DFT results

In the lab, Cu (A1, Fm-3m) at ambient pressure shows a C12 of 121.4 GPa (single crystal, 298 K, adiabatic). In the lab, Cu (Fm-3m) at ambient pressure shows a shear modulus of 45.5 GPa (polycrystal, 293 K), a Young's modulus of 120 GPa (hard drawn), a C11 of 168.4 GPa (single crystal, 300 K) and a Poisson's ratio of 0.35 (annealed). In the lab, Cu (cubic, Fm-3m) at ambient pressure shows a C44 of 75.4 GPa (single crystal, 298 K). PET-OMAD-S (machine-learned potential) predicts that Cu (space group Fm-3m) (at 4.5 GPa) has a shear modulus (Hill average) of 57.85 GPa, a Young's modulus (Hill average) of 156.2 GPa, an elastic constant C11 of 211.6 GPa, an elastic constant C12 of 155.1 GPa, an elastic constant C44 of 93.11 GPa and a Poisson's ratio (Hill average) of 0.350. PBEsol gives antifluorite Na2S (+1.5% (110) biaxial strain) a shear modulus (Hill average) of 17.84 GPa, a Young's modulus (Hill average) of 43.91 GPa, an energy relative to the unstrained cell of 1.595 meV/atom, a mean in-plane stress, positive in tension of 0.853 GPa and a Poisson's ratio (Hill average) of 0.231. PET-MAD-S 1.6 (machine-learned potential) gives Cu2RhPt (space group P4mm) a shear modulus (Hill average) of 84.94 GPa, a Young's modulus (Hill average) of 221.7 GPa, an elastic constant C11 of 317.5 GPa, an elastic constant C12 of 110.0 GPa, an elastic constant C13 of 157.1 GPa and an elastic constant C33 of 227.6 GPa. EAM (force field) predicts that NiCuAl3 (space group P3m1) has a shear modulus (Hill average) of 10.75 GPa, a Young's modulus (Hill average) of 30.99 GPa, an elastic constant C11 of 104.9 GPa, an elastic constant C12 of 98.54 GPa, an elastic constant C13 of 64.29 GPa and an elastic constant C33 of 125.6 GPa. PBEsol predicts that Pb2SnSTe2 (space group P-3m1) has a shear modulus (Hill average) of 29.46 GPa, a Young's modulus (Hill average) of 73.93 GPa, an elastic constant C11 of 88.15 GPa, an elastic constant C12 of 24.96 GPa, an elastic constant C13 of 38.83 GPa and an elastic constant C33 of 70.83 GPa. PBE+D3(BJ) predicts that NaGe3 (space group Pm-3m) has a shear modulus (Hill average) of 19.13 GPa, a Young's modulus (Hill average) of 51.48 GPa, an elastic constant C11 of 77.00 GPa, an elastic constant C12 of 44.72 GPa, an elastic constant C44 of 21.43 GPa and a Poisson's ratio (Hill average) of 0.345. Measurements on NaF (Fm-3m) find a shear modulus of 31.2 GPa (isotropic average of measured elastic constants), a Young's modulus of 76 GPa, a C11 of 97 GPa (295 K), a C12 of 22.9 GPa (4.2 K) and a C44 of 27.94 GPa (300 K). PBEsol predicts that B1 NaF has a shear modulus (Hill average) of 32.03 GPa, a Young's modulus (Hill average) of 79.09 GPa, an elastic constant C11 of 105.1 GPa, an elastic constant C12 of 21.97 GPa and an elastic constant C44 of 26.88 GPa. PBEsol gives ScInN2 (space group P3m1) a shear modulus (Hill average) of 47.09 GPa, a Young's modulus (Hill average) of 127.0 GPa, an elastic constant C11 of 225.8 GPa, an elastic constant C12 of 125.0 GPa and an elastic constant C13 of 107.1 GPa. Experimentally, CdS (P63mc) has a Young's modulus of 45 GPa. Experimentally, CdS (hexagonal, P63mc) has a shear modulus of 15 GPa (293 K, polycrystal average from single-crystal data). PBEsol predicts that hawleyite (CdS) has a shear modulus (Hill average) of 17.68 GPa, a Young's modulus (Hill average) of 48.42 GPa, an elastic constant C11 of 74.72 GPa, an elastic constant C12 of 55.50 GPa and an elastic constant C44 of 26.56 GPa. PET-OMAD-S (machine-learned potential) predicts that ε-TiH2 (space group I4/mmm) (at 3 GPa) has a shear modulus (Hill average) of 21.71 GPa, a Young's modulus (Hill average) of 62.31 GPa, an elastic constant C11 of 226.2 GPa, an elastic constant C12 of 111.0 GPa, an elastic constant C13 of 152.9 GPa and an elastic constant C33 of 161.9 GPa. rSCAN gives RbKTe (space group F-43m) a shear modulus (Hill average) of 5.90 GPa, a Young's modulus (Hill average) of 15.41 GPa, a highest zone-centre vibration of the computed cell of 95.66 cm⁻¹, a Poisson's ratio (Hill average) of 0.305, a longitudinal speed of sound in a polycrystal of 2.714 km/s and a transverse speed of sound in a polycrystal of 1.438 km/s. PET-OMAD-S (machine-learned potential) predicts that TiTaW2 (space group P4/mmm) has a shear modulus (Hill average) of 42.63 GPa, a Young's modulus (Hill average) of 119.6 GPa, an elastic constant C11 of 264.4 GPa, an elastic constant C12 of 170.6 GPa, an elastic constant C13 of 179.3 GPa and an elastic constant C33 of 263.4 GPa. As measured, CaMgC2O6 (R-3) at ambient pressure has a C12 of 71 GPa (ultrasonic) and a C33 of 112.8 GPa (ultrasonic). As measured, CaMgC2O6 (dolomite, R-3) at ambient pressure has a shear modulus of 45 GPa, a Young's modulus of 116.6 GPa, a C11 of 205 GPa (298 K) and a C13 of 57.4 GPa. PET-OMAD-S (machine-learned potential) gives dolomite (CaMgC2O6) (under 4 GPa) a shear modulus (Hill average) of 47.42 GPa, a Young's modulus (Hill average) of 124.8 GPa, an elastic constant C11 of 229.5 GPa, an elastic constant C12 of 88.05 GPa, an elastic constant C13 of 77.39 GPa and an elastic constant C33 of 125.9 GPa. PET-OMat-S (machine-learned potential) gives InGaNAs (space group R3m) a shear modulus (Hill average) of 14.72 GPa, a Young's modulus (Hill average) of 41.13 GPa, an elastic constant C11 of 70.55 GPa, an elastic constant C12 of 53.37 GPa, an elastic constant C13 of 61.61 GPa and an elastic constant C33 of 143.5 GPa. Experiment gives C (P63/mmc) at ambient pressure a C12 of 139 GPa (single crystal, 300 K). Experiment gives C (graphite, P63/mmc) at ambient pressure a shear modulus of 9.7 GPa (polycrystal, 298 K, isotropic graphite, extrapolated to zero porosity), a Young's modulus of 1000 GPa (single crystal, whisker, tensile along whisker axis), a C11 of 1060 GPa (298 K, highly ordered pyrolytic graphite, in air), a C13 of 15 GPa (single crystal, 293 K) and a C33 of 37.1 GPa (highly oriented pyrolytic graphite). rev-vdW-DF2 gives graphite (C) (space group P63/mmc) (under 4 GPa) a shear modulus (Hill average) of 134.9 GPa, a Young's modulus (Hill average) of 328.6 GPa, an elastic constant C11 of 1163 GPa, an elastic constant C12 of 209.7 GPa, an elastic constant C13 of -2.80 GPa and an elastic constant C33 of 85.19 GPa. As measured, BP (F-43m) has a shear modulus of 157 GPa (polycrystal, derived from nanoindentation modulus and X-ray bulk modulus), a Young's modulus of 362 GPa (polycrystal, nanoindentation), a C11 of 315 GPa (293 K), a C12 of 100 GPa (293 K) and a C44 of 160 GPa (zincblende, 298 K, Brillouin scattering). PBEsol gives zinc-blende BP (space group F-43m) a shear modulus (Hill average) of 163.3 GPa, a Young's modulus (Hill average) of 370.7 GPa, an elastic constant C11 of 346.3 GPa, an elastic constant C12 of 80.88 GPa and an elastic constant C44 of 187.6 GPa.